DFT results

cubic La$_3$In$_2$Al$_3$O$_{12}$ (#230) | HSE06 | computed electronic band gap 5.2 eV
monoclinic Pb$_3$CdRu$_4$O$_{14}$ (#5) | r²SCAN | bulk elastic modulus 137 GPa
tetragonal Lu$_2$Ge$_2$O$_7$ (#92) | B3LYP | computed smallest direct band-gap energy E$_g$,dir 5.78 eV | calculated density 7.07 g/cm3 | energy above the convex hull of competing phases 13 meV per atom
monoclinic Rh$_2$Te$_2$O$_6$(TeO$_3$) (#9) | HSE06 | computed smallest direct band-gap energy E$_g$,dir 2.45 eV
tetragonal NiCu$_2$N (#123), double counting: fixed, kelvin: 600 | r2SCAN+DMFT at 600 K with a fixed double counting | DMFT magnetic-ion character of the band-edge states (lesser of the two edge values, 0 if there is no gap or a broad band defines it) 0.00 %
KVO3 (Pbcm) | HSE06 | computed smallest direct band-gap energy E$_g$,dir 4.66 eV [measured: band gap = 3.1 eV (powder, 295 K, diffuse reflectance)]
Li2CaTiO4 (Pmn21) | r²SCAN | computed electronic band gap 5.3 eV
monoclinic Pb$_6$S$_5$ (#12), (131) facet | r2SCAN+rVV10 | ionization potential 3.7 eV